Computed values

Q: What does sX-LDA give for CdNb$_2$Cl$_6$ (space group No. 12)?
A: The computed band gap is 0.00 eV.

Q: What does M06 give for Al$_3$InAsSb$_3$ (space group No. 8) (+2% (001) biaxial strain)?
A: The computed band gap is 1.27 eV.

Q: What does M11 give for CdCs$_2$O$_2$ (space group No. 139) (same cell size and shape as Rb$_2$CdO$_2$)?
A: The computed band gap is 7.89 eV.

Task: estimate the HSE12s result for TiSiC2 (space group P-4m2) (-2% uniaxial strain along [001]).
Answer: computed band gap 1.08 eV

When SiC (phase not stated) is measured, the band gap is 3.23 eV (one of several polytypes).
Task: estimate the LDA (VWN) result for SiC (space group No. 187).
Answer: computed band gap 1.77 eV

Q: What does r2SCAN+rVV10 give for Sr3Lu2O5Te (space group P4/mmm)?
A: The computed band gap is 2.65 eV.

Task: estimate the HSE06 result for AlInScN$_3$ (space group No. 156) (under uniaxial strain of -2.25% in the [1$\bar{1}$00] direction, other dimensions fixed).
Answer: computed band gap 2.78 eV

Task: estimate the r2SCANh result for BaGeF$_6$ (space group No. 166) (same cell size and shape as BaSiF$_6$).
Answer: computed band gap 8.34 eV

Q: What does HSE06 give for Sn$_2$Sr$_2$AsP (space group No. 6)?
A: The computed band gap is 0.00 eV.

Q: What does PBE0 give for Zn$_4$Cd$_2$Se$_3$Te$_3$ (space group No. 156)?
A: The computed band gap is 1.57 eV.

Task: estimate the DD-r2SCANH result for LaPbSbO6 (space group P312).
Answer: computed band gap 4.70 eV

Q: What does HSE12s give for IrB (space group P63/mmc)?
A: The computed band gap is 0.00 eV.

Task: estimate the HISS+SOC result for PtRh$_3$La$_2$ (space group No. 166).
Answer: computed band gap 0.00 eV

Q: What does r2SCAN give for CoFe$_2$Ge (space group No. 123) (+1% (100) biaxial strain)?
A: The computed band gap is 0.00 eV.

Q: What does LDA (VWN) give for Ni$_4$LuGe (space group No. 216)?
A: The computed band gap is 0.00 eV.

Q: What does HSE06 give for ZnCd$_2$PbSe$_4$ (space group No. 6)?
A: The computed band gap is 1.31 eV.

Task: estimate the HSE06 result for CdNaAsO$_4$ (space group No. 82).
Answer: computed band gap 4.17 eV

Task: estimate the GW (G₀W₀@PBEsol) result for MgZnCdSe2Te (space group Cm).
Answer: computed band gap 1.56 eV

Task: estimate the HSE06 result for Sr2Mg2Pt2Si3Ge (space group C2).
Answer: computed band gap 0.00 eV

Task: estimate the GW (G₀W₀@PBE) result for ZrSnO4 (space group Cmmm).
Answer: computed band gap 3.81 eV

Task: estimate the HSE06 result for RuTiW$_4$Ta$_4$ (space group No. 2).
Answer: computed band gap 0.00 eV

Task: estimate the DD-PBE0 result for Zn$_4$SSe$_2$Te (space group No. 25) (+1.2% shear deformation between [100] and [010]).
Answer: computed band gap 2.03 eV

Q: What does LDA give for Ti$_2$HfScO$_4$ (space group No. 10)?
A: The computed band gap is 0.00 eV.

Q: What does r2SCAN give for LiCoO2 (space group Pmmn)?
A: The computed band gap is 0.69 eV.

Task: estimate the r2SCAN+D3(BJ) result for thortveitite-type In$_2$Si$_2$O$_7$ (-2% [001] uniaxial strain).
Answer: computed band gap 3.66 eV

Q: What does rVV10 give for C$_2$Cl$_4$S$_2$ (space group No. 14) (under 1.5 GPa)?
A: The computed band gap is 2.65 eV.

Q: What does HSEsol give for GeSiO4 (space group Cmmm) (-3% biaxial strain in the (001) plane)?
A: The computed band gap is 5.69 eV.

Q: What does r2SCAN give for CuAuCa$_2$P$_2$ (space group No. 187) (+0.5% (10$\bar{1}$0) biaxial strain)?
A: The computed band gap is 0.00 eV.

Q: What does PBEsol+SOC give for WNb$_4$ (space group No. 87)?
A: The computed band gap is 0.00 eV.

Q: What does optB88-vdW give for V$_2$NAs (space group No. 194)?
A: The computed band gap is 0.00 eV.

Experimentally, Ge0.25Sn0.75S (Pnma) has a band gap of 1.27 eV (nanostructure, diffuse reflectance).
Task: estimate the rVV10 result for Sn$_3$GeS$_4$ (space group No. 6).
Answer: computed band gap 0.87 eV

Task: estimate the rVV10 result for Sn3TeSe5 (space group R3) (+1.5% biaxial strain in the (0001) plane).
Answer: computed band gap 0.00 eV